At the HSE06 hybrid DFT level, a neutral Te self-interstitial in BeHg₆Te₇ (#146) (periodic cell with 28 atoms) shows a theoretical widest gap near the Fermi level of 0.883 eV and a theoretical gap between filled and empty levels of 0.883 eV.

At the DFT (PBEsol) level, KCdCO₃F (#188) shows a theoretical widest gap near the Fermi level of 3.139 eV and a theoretical gap between filled and empty levels of 3.139 eV. In experiments on KCdCO3F (P-6m2), the optical gap is 5.11 eV (powder, diffuse reflectance).

According to r2SCAN meta-GGA, Pb4AsI5 (P-1) has a theoretical widest gap near the Fermi level of 1.091 eV and a theoretical gap between filled and empty levels of 1.091 eV.

According to HSE06 hybrid DFT, a Mn-for-Ru substitution in hexagonal perovskite NaBa₃Ru₂O₉ (sublattice concentration 1/4) (remark: not the ground state) has a theoretical widest gap near the Fermi level of 1.022 eV, a theoretical gap between filled and empty levels of 0.000 eV, a net spin moment of the cell of 9 μB and a largest spin moment on one atom of 2.232 μB.